SiGe (space group P3m1), +1.6% biaxial strain parallel to (0001), zero out-of-plane strain
functional: Tersoff (force field)
lowest optical phonon frequency at Γ (imaginary shown as negative): 77.39 cm⁻¹

Li2RhGa (space group F-43m)
functional: PET-MAD-S 1.6 (machine-learned potential)
atomic volume: 13.1 Å3/atom
measured: volume 13.72 Å³/atom (diffraction)